Computed values

* alpha-aluminum, -0.75% biaxial strain in the (001) plane: DFT-PBEsol (remark: doubtful: the k-mesh, or the interpolation on it, may be too coarse) ab-plane electron-phonon resistivity at 300 K 2.263 uOhm cm, phonon resistivity ρ_ph parallel to c at T = 300 K 2.240 uOhm cm, electron-phonon interaction constant lambda 0.394, electron MFP at 300 K 24.02 nm; vs experimental value: unstrained Al (Fm-3m): resistivity 2.65 μΩ cm (293 K), resistivity 2.8 μΩ cm (bulk value), electron–phonon coupling constant 0.38 (by McMillan's formula)
* Al2BP3 (I-4m2), -0.5% uniaxial strain along [100]: DFT-PBEsol electron effective mass m* 0.33 m_e
* YPt3 (Pm-3m, No. 221), on the lattice of ScPt3: DFT-r2SCAN mean density of states in a window of roughly ±0.2 eV centred on E_F 0.573 states/eV per atom, mean Fermi speed 4.701 10⁵ m/s, Drude plasma energy ħω_p averaged over directions 5.396 eV, ⟨ρλ⟩ (orientational average) 9.949 10⁻¹⁶ Ω m²
* rocksalt barium selenide, at 1.5 GPa: DFT (LDA) directional harmonic mean hole mass ⟨1/m_h*⟩⁻¹ 0.421 m_e
* Mg4TlAg3 (Im-3m, No. 229): DFT-PBEsol average volume per atom 18.9 Å³/atom
* SiGe (P-3m1, No. 164), +3% biaxial strain in the (0001) plane: PET-OMat-S (machine-learned potential) ΔE vs. the undeformed cell 21.00 meV per atom, half-trace of the in-plane stress tensor (compression negative) 4.790 GPa
* Sc2SeS (P4/mmm): DFT-PBEsol mean density of states in a window of roughly ±0.4 eV centred on E_F 0.533 states/eV per atom, highest Gamma-point phonon wavenumber of the calculated cell 288.6 cm-1, mixing energy relative to ScS and ScSe in the Fm-3m structure 28.75 meV per atom
* NaCl-type lanthanum monosulfide, +2% biaxial strain in the (001) plane: DFT-PBEsol intrinsic resistivity at 300 K 16.0 uOhm cm; vs experimental value: unstrained LaS (Fm-3m): resistivity 25 μΩ cm (295 K)
* CdZrO3 (R-3): LAK computed energy band gap 3.99 eV
* InGaPAs (R3m): GW (G0W0 from PBEsol) computed energy band gap 1.05 eV
* 2H-aluminum nitride, +1% biaxial strain in the (0001) plane: PET-OMat-S (machine-learned potential) ΔE vs. the undeformed cell 2.954 meV per atom, half-trace of the in-plane stress tensor (compression negative) 4.348 GPa
* InGa3As4 (P-4m2, No. 115): DFT-PBEsol average volume per atom 24.0 Å³/atom
* ZrTiN2 (P4/mmm): DFT-PBEsol average volume per atom 10.7 Å³/atom
* GaB3P4 (P-43m): DFT-PBEsol average lattice thermal conductivity at 300 K 91.91 W/(m·K), κ_l,avg (300 K, no isotope scattering) 100.4 W/(m·K)
* cubic rhenium trioxide, -3% biaxial strain in the (111) plane, other dimensions held: DFT-r2SCAN mean Fermi speed 9.503 10⁵ m/s, Drude plasma energy ħω_p averaged over directions 6.199 eV, basal-plane Drude plasma energy ħω_p 6.147 eV, Drude plasma energy ħω_p along the c axis 6.299 eV, ⟨ρλ⟩ (orientational average) 12.35 10⁻¹⁶ Ω m², resistivity–mean free path product in the basal plane 12.50 10⁻¹⁶ Ω m²; vs experimental value: ReO3 (Pm-3m): plasma energy 5.5 eV (by Drude analysis of optical data, on a bulk sample); unstrained ReO3 (Pm-3m): plasma energy 5.5 eV
* zincblende aluminum phosphide (F-43m, No. 216), +1.6% uniaxial strain along [001]: HSE06@PBE computed smallest direct gap 4.068 eV; vs experimental value: unstrained AlP (F-43m): smallest direct gap 3.6 eV (298 K)